BaFeS2O8 (P-3m1), -1.5% uniaxial strain along [0001] | r2SCAN | computed band gap 0.85 eV
hexagonal BI3 (P6_3/m), under 2 GPa | LDA | computed band gap 2.08 eV
tetragonal AgAuGa2Se4 (I-4), +2.25% [100] uniaxial strain | r2SCAN (remark: doubtful: this method may have relaxed the cell to another structure than the given one) | volume 24.8 Å³ per atom
tetragonal GeS2 (I-42d) | HSE06 | computed band gap 3.78 eV; vs lab value: GeS2 (phase not stated): band gap = 3.4 eV
trigonal ZrSn3Se6Te2 (P3m1) | r²SCAN+rVV10 | density 5.857 g/cm³ | mean distance to the nearest neighbour 2.757 Å | lattice constant a 3.880 Å | lattice constant c 25.58 Å | mean distance from the Sn site to its 6 nearest neighbours 2.791 Å
D019 WCo3 (P63/mmc), -2.4% biaxial strain in the (0001) plane | HSEsol (remark: doubtful) | volume 10.8 Å³ per atom; vs lab value: unstrained WCo3 (P63/mmc): volume = 11.69 Å³/atom (diffraction)
Hg2Zn3STe4 (R3m) | Stillinger-Weber (force field) | lowest optical phonon at the zone centre (negative if imaginary) 26.44 cm⁻¹
orthorhombic BeCd2Te3 (Cmc2_1), using the BeHg2Te3 cell parameters | DD-r²SCANH | onset of strong absorption (10 per μm) 3.450 eV | reflectance at 589 nm 22.57 % | refractive index at 589 nm 2.810 | extinction coefficient at 589 nm 0.000 | refractive index at 193 nm 2.082 | extinction coefficient at 193 nm 2.531
triclinic CdGa2S2Se2 (P1), using the MnGa2S2Se2 cell parameters | LC-ωPBE | elastic Debye temperature 268.8 K
Ca8Pt (Fm-3m) | PBEsol (remark: doubtful) | density of states within about 0.2 eV of the Fermi level 0.959 states/eV per atom
monoclinic B2S2O9 (C2), biaxially strained by +0.5% in the (001) plane | HSE06+D3 | volume 10.9 Å³ per atom
orthorhombic Cu2Fe5Pd (Imm2) | PBEsol | magnetic moment 1.62 μB per atom